First-principles data

intermetallic IrPt<sub>5</sub> (C2/m), at 16 GPa by r2SCAN meta-GGA => unit cell dimension a 9.038 Å, unit-cell edge length b 2.733 Å, lattice constant c 7.720 Å, theoretical density 22.47 g cm⁻³, nearest-neighbor distance averaged over all atoms 2.702 Å
Pb6H18F2N2Pd (C2/m) by rVV10 => enthalpy of formation 0.2 eV/atom
TiO<sub>2</sub>(B) (C2/m), under uniaxial strain of +1% in the [100] direction by GFN1-xTB (tight binding) => cell volume per atom 11 Å³/atom; vs experimental value: unstrained TiO2 (P42/mnm): volume 10.41 Å³/atom (diffraction)
Cd2 S1 Sn1 Te2 (C2/m) by MS0 (remark: doubtful: it includes the strain energy of another functional's geometry) => enthalpy of formation -0.3 eV/atom
Zr4RhCu (Cmmm) by GGA-PBEsol => spectral reflectance at 589 nm 65.34 %, RI at 589 nm 2.967, k (589 nm) 4.302, RI at 193 nm 1.137, k (193 nm) 2.254
F1 Na3 Te1 (Pm-3m), (001) plane strained biaxially by +0.5% by DSH => computed E<sub>g</sub> 3.9 eV
barium magnesium sulfide BaMgS<sub>2</sub> (Pmmn) by r2SCAN meta-GGA => directionally averaged hole effective mass (harmonic mean) 0.632 m₀, Voigt–Reuss–Hill shear modulus 27.69 GPa, Young's modulus (Voigt–Reuss–Hill average) 70.79 GPa, Poisson's ratio from the Hill-averaged bulk and shear moduli 0.278, speed of sound (longitudinal, polycrystalline) 4.946 km s⁻¹
wurtzite-stannite Cu<sub>2</sub>HgSiSe<sub>4</sub> by HSE06 hybrid DFT => computed minimum direct energy gap 1.078 eV, median of the optical transition energies 4.977 eV
intermetallic Ni<sub>2</sub>AuZn (I4/mmm), (001) plane strained biaxially by -0.75% by GGA-PBEsol => mean Fermi speed 2.983 10⁵ m/s, energy relative to the unstrained structure 0.527 meV per atom, average in-plane stress (σ<sub>xx</sub> + σ<sub>yy</sub>)/2 (tensile > 0) -0.722 GPa
ordered Ba<sub>0.5</sub>Ca<sub>0.5</sub>Ta<sub>0.5</sub>Nb<sub>0.5</sub>O<sub>3</sub> (F-43m), under uniaxial strain of +2% in the [001] direction by r2SCAN meta-GGA => cell volume per atom 13 Å³/atom
C<sub>10</sub>H<sub>24</sub>Cu<sub>2</sub>N<sub>4</sub>O<sub>8</sub> (P-1) by CHGNet 0.3.0+D3(BJ) (machine-learned potential) (remark: not the ground state; without LO-TO splitting) => highest optical phonon frequency at Γ 3021 1/cm
SrAg2SeTe (P3m1), +3% biaxial strain in the (10-10) plane, other dimensions held by DD-PBE0 => computed E<sub>g</sub> 1.0 eV
Ruddlesden–Popper Sr<sub>3</sub>V<sub>2</sub>O<sub>7</sub> by HSE06 hybrid DFT (remark: doubtful: the run may have ended in a false, metastable or unconverged electronic or spin state) => computed E<sub>g</sub> 0.0 eV
intermetallic FeIr<sub>8</sub> (I4/mmm), (001) plane strained biaxially by +2% by r2SCAN meta-GGA => spin polarization near the Fermi level 16.50 %, maximum local spin moment 3.165 μB, average in-plane stress (σ<sub>xx</sub> + σ<sub>yy</sub>)/2 (tensile > 0) 10.64 GPa
ordered Mg<sub>0.5</sub>Zn<sub>1.5</sub>PbTe<sub>3</sub> (P3m1) by r2SCAN meta-GGA => CBM effective mass 0.49 m₀
cobalt lead germanide Co<sub>5</sub>PbGe (P4/mmm) by GGA-PBEsol (remark: without LO-TO splitting) => highest optical phonon frequency at Γ 309 1/cm
intermetallic WRuNi<sub>2</sub> (I4/mmm) by HSE06 hybrid DFT => density of states within about 0.2 eV of the Fermi energy 0.709 states/eV per atom, mean Fermi speed 3.577 10⁵ m/s
manganese rhodium sulfide MnRh<sub>2</sub>S<sub>4</sub> (Fd-3m) by vdW-DF2 => magnetization M 0.0 Bohr magnetons per atom
BeZnSeTe (Pmm2), -1% biaxial strain in the (010) plane by evGW@r2SCAN => computed E<sub>g</sub> 2.8 eV
silver tantalum oxide AgTaO<sub>3</sub> (C2/m) by LAK => threshold energy for strong absorption (10 per micrometer) 3.737 eV, spectral reflectance at 589 nm 15.29 %, RI at 589 nm 2.284, k (589 nm) 0.000, RI at 193 nm 2.311, k (193 nm) 1.133
intermetallic Ti<sub>8</sub>Co<sub>6</sub>PdPt (P2/m) by TM (remark: doubtful: it includes the strain energy of another functional's geometry) => enthalpy of formation -0.4 eV/atom
barium cobalt vanadium oxide Ba<sub>3</sub>CoV<sub>2</sub>O<sub>9</sub> (P-3m1) by PBEsol+DMFT => highest long-lived on-site d-electron moment in the paramagnetic (PM) phase 2.817 μB, maximum equal-time d-shell moment 2.858 μB
beryllium copper oxide BeCu<sub>3</sub>O<sub>4</sub> (P-43m) by HSE06 hybrid DFT => cell volume per atom 10 Å³/atom
S4 Se4 Sn1 Zr3 (P3m1) by rev-vdW-DF2 => cell volume per atom 24 Å³/atom